DFT results

WO2F2 (Pmc21) was studied in r2SCAN+D4, where its average volume per atom equals 19.4 Å3/atom.
GaSc3Cs4P8S28 (C2) was studied in HSEsol, where its average volume per atom equals 26.1 Å3/atom.
Within DFT (r2SCAN), ruthenium germanide (RuGe63) (P-43m) is found to have an average volume per atom of 22.8 Å3/atom.
Mg24ScAl15N32 (P1) was studied in r2SCANh, where its average volume per atom equals 10.8 Å3/atom.
Within r2SCAN+rVV10, strontium gallium oxide (Sr3Ga2O6) (R-3) is found to have an average volume per atom of 16.1 Å3/atom.
jeppeite (potassium hexatitanate) was studied in DFT (r2SCAN), where its average volume per atom equals 12.7 Å3/atom. Experimentally, it has a volume of 12.73 Å³/atom (diffraction).
Within DFT (r2SCAN), tin niobium oxide (SnNbO4) (C2/c) is found to have an average volume per atom of 12.8 Å3/atom.
intermetallic TiIrZn (P-3m1) was studied in DFT (r2SCAN), where its average volume per atom equals 14.3 Å3/atom.
Within DFT (r2SCAN), titanium aluminum carbide (Ti4Al3C6) (P63/mmc) is found to have an average volume per atom of 10.6 Å3/atom.
gadolinium thorium telluride (GdThTe6) (Amm2) was studied in r2SCAN+rVV10, where its average volume per atom equals 31.0 Å3/atom.
Within DFT (r2SCAN), full-Heusler TiCo2Ge is found to have an average volume per atom of 12.2 Å3/atom.
hafnium gallium antimonide (Hf3Ga2Sb) (Pbcm) was studied in DFT (r2SCAN), where its average volume per atom equals 19.1 Å3/atom.
Within DFT (r2SCAN), cadmium rhenium oxide (Cd3ReO6) (P21/c) is found to have an average volume per atom of 12.4 Å3/atom.
BiSiTe3 (P-31m) was studied in optB86b-vdW, where its average volume per atom equals 33.4 Å3/atom.
Within r2SCAN+rVV10, yttrium titanium nitride (Y8TiN6) (R-3) is found to have an average volume per atom of 17.4 Å3/atom.
intermetallic AgAu8 (I4/mmm) was studied in DFT (r2SCAN), where its average volume per atom equals 17.5 Å3/atom.
Within DFT (r2SCAN), tantalum cobalt silicide (Ta2Co3Si) (P63/mmc) is found to have an average volume per atom of 12.5 Å3/atom.
Within r2SCAN+rVV10, yttrium carbide (Y3C2) (P-3m1) is found to have an average volume per atom of 21.0 Å3/atom.
Within DFT (r2SCAN), scandium gallium molybdenum oxide (Sc11Ga20MoO48) (F222) is found to have an average volume per atom of 10.7 Å3/atom.
intermetallic SrRh (R-3m) was studied in DFT (r2SCAN), where its average volume per atom equals 33.1 Å3/atom.
antifluorite magnesium silicide was studied in r2SCANh, where its average volume per atom equals 21.2 Å3/atom. In the lab, it shows a volume of 21.22 Å³/atom (diffraction).
intermetallic Zr48Be (P-31m) (non-spin-polarized) was studied in DFT (r2SCAN), where its average volume per atom equals 23.3 Å3/atom.
strontium tin molybdenum oxide (Sr4Sn11MoO16) (P1) was studied in r2SCANh, where its average volume per atom equals 18.5 Å3/atom.
Within DFT (r2SCAN), scandium rhodium boride (ScRh3B) (Pm-3m) is found to have an average volume per atom of 13.7 Å3/atom. In the lab, it shows a volume of 13.56 Å³/atom (diffraction).